Computed values

Ni7PdGe4Si4 (space group Pm) (+1.6% strain applied along the [001] axis) was studied in DFT-PBEsol, where its calculated band gap equals 0.00 eV. NbRuSr2O6 (space group I4/m) (under biaxial strain of -0.75% in the (001) plane) was studied in DFT-HSE06, where its calculated band gap equals 0.00 eV. ordered Si0.5Sn0.5 (space group C2/c) (under biaxial strain of +0.5% in the (001) plane) was studied in PW91, where its calculated band gap equals 0.23 eV. Within DFT (LDA), ordered In0.25Ga0.5Al0.25P (space group Pm) (+1% strain applied along the [001] axis) is found to have a calculated band gap of 1.07 eV. Ti2ZrBa3O9 (space group Amm2) (under biaxial strain of +2% in the (001) plane) was studied in DFT (LDA), where its calculated band gap equals 2.04 eV. rock salt ErS (-1.2% strain applied along the [001] axis) was studied in DFT-PBE (remark: not the ground state), where its calculated band gap equals 0.00 eV. Within r²SCAN+rVV10, TiSnS2Se2 (space group P3m1) is found to have a calculated band gap of 0.29 eV. In experiments on AlP (F-43m), the band gap is 2.45 eV (300 K, indirect absorption edge). wurtzite AlP was studied in DFT-HSE06, where its calculated band gap equals 2.70 eV. Within HSE06@PBE, PbGe3S2Se2 (space group Imm2) is found to have a calculated band gap of 0.60 eV. Within r²SCAN+rVV10, VScC2 (space group R-3m) (+1.5% (0001) biaxial strain, out-of-plane dimension fixed) is found to have a calculated band gap of 0.00 eV. SnPbTe2 (space group R-3m) was studied in MS2, where its calculated band gap equals 0.24 eV. Within WC, Nb2Zr3C5 (space group I4/mmm) (using the Ta3Nb2C5 cell parameters) is found to have a calculated band gap of 0.00 eV. Experiment gives Lu2O3 (cubic, Ia-3) a band gap of 5.8 eV. A-type Lu2O3 (space group P-3m1) was studied in DFT-PBE, where its calculated band gap equals 3.91 eV. Experimentally, HfO2 (phase not stated) has a band gap of 5.6 eV (approximate, gate dielectric). polar orthorhombic HfO2 (space group Pca21) was studied in PBE0@PBE, where its calculated band gap equals 7.03 eV. Experiment gives WSSe (P3m1) an optical gap of 1.9 eV (film, 1 layer, 0 K, photoluminescence). Within LDA+SOC, WSSe (space group P-6m2) (under biaxial strain of -1% in the (0001) plane) is found to have a calculated band gap of 0.66 eV. In the lab, WO3 (P21/c) shows a band gap of 2.8 eV (n-type). Within HSE06@PBE, tetragonal WO3 (space group P4/nmm) is found to have a calculated band gap of 2.19 eV.